MgAl2O4 (magnesium aluminate) in I-42d / r2SCAN / formation energy: -3.05 eV/atom; vs measured: MgAl2O4 (spinel, Fd-3m): formation enthalpy = -553 kcal/mol, or -3.43 eV/atom (298 K)
Nb2BC in Cmcm / r2SCAN / formation energy: -0.73 eV/atom
Na2CuSbSe4 in I-42m / HSE06 / formation energy: -0.57 eV/atom
Li2Si2O5 (lithium disilicate) in P2_1/c / r2SCAN / formation energy: -2.80 eV/atom; vs measured: Li2Si2O5 (Ccc2): formation enthalpy = -2560 kJ/mol, or -2.948 eV/atom (powder, 298.15 K, hydrofluoric acid solution calorimetry)
InGa7N8 in Cm / r2SCAN / formation energy: -0.55 eV/atom
Sb4Te3 in R-3m / r2SCAN+D4 / formation energy: 0.03 eV/atom
MoCrB2 in Amm2 / r2SCAN / formation energy: -0.44 eV/atom
Sr2CaGa8 in Immm / r2SCAN / formation energy: -0.54 eV/atom
Tb2PS in R-3m / r2SCAN / formation energy: -2.16 eV/atom
Pb2TeSe in R-3m / r2SCAN+rVV10 / formation energy: -0.57 eV/atom
PbMo6O12 in R-3 / r2SCAN / formation energy: -1.84 eV/atom
Pd3P4S2 in Pbca / r2SCAN+rVV10 / formation energy: -0.49 eV/atom